| Formula | Space group | System | Functional | Remark | Volume per atom [Å³ per atom] | observed |
|---|---|---|---|---|---|---|
| Rh4NbTa3 | I4/mmm | - | PBEsol | - | 15.4 | - |
| LiNa3Cs2P2 | Pm | - | CAM-B3LYP | - | 30.4 | - |
| Hf2Cl4IBr3 | P1 | - | r²SCAN+D3(BJ) | - | 31.7 | - |
| BaMgIn3 | I-4m2 | - | HSE06 | - | 29.6 | - |
| Mg4ZnS2Se3 | Imm2 | - | BEEF-vdW | - | 24.9 | - |
| Ba2Ca2O2SeTe | P3m1 | - | SevenNet-0 (machine-learned potential) | - | 29.8 | - |
| galena (PbS) | - | - | rev-vdW-DF2 | - | 27.7 | volume 25.98 Å³/atom (200 K, diffraction) |
| TaZrSi | Fmmm | - | PET-OMAD-S (machine-learned potential) | - | 17.1 | - |
| InScRb2IBr5 | P1 | - | r²SCAN+D3(BJ)-ATM+SOC | - | 37.1 | - |
| GaNbO4 | Pnc2 | - | PBEsol | - | 10.6 | GaNbO4 (C2): volume 12.59 Å³/atom (diffraction) |
| BeHgZnS3 | Imm2 | -0.75% biaxial strain in the (100) plane | PET-OMAD-S (machine-learned potential) | - | 19.0 | - |
| Zn2Pt2Ge | P-3m1 | - | SevenNet-0 (machine-learned potential) | - | 17.0 | - |
| VN2S6 | R3 | biaxially strained by +2.25% in the (0001) plane | LDA | doubtful: the cells may differ in a second way, such as a distortion that only some of them made, so their differences needn't come from the stated change | 16.3 | - |
| In4BSb5 | Imm2 | biaxially strained by +0.5% in the (001) plane | r²SCAN+D4+SOC | - | 31.0 | - |
| SnSc2N3 | Immm | - | r2SCAN | - | 12.3 | - |
| AlGaN2 | R-3m | +2.25% uniaxial strain parallel to [0001] | PBEsol | - | 9.0 | - |
| NbHfLaO6 | P-31c | - | SevenNet-l3i5+D3(BJ) (machine-learned potential) | - | 14.3 | - |
| Al4InAuY | P4/mmm | - | r2SCAN | - | 19.9 | - |
| GaZn3 | I4/mmm | - | r2SCAN | - | 15.1 | - |
| InCs2Sb | Amm2 | - | PBEsol | - | 46.9 | - |
| InS | Pnnm | - | r2SCAN | - | 24.9 | volume 23.29 Å³/atom (diffraction) |
| KAg2Cl3 | Immm | - | PBEsol | - | 24.7 | - |
| half-Heusler TiPtGe | F-43m | at 15 GPa | HSE06 | - | 16.2 | - |
| MgSrS2O8 | R-3 | - | r²SCAN-L | - | 11.7 | - |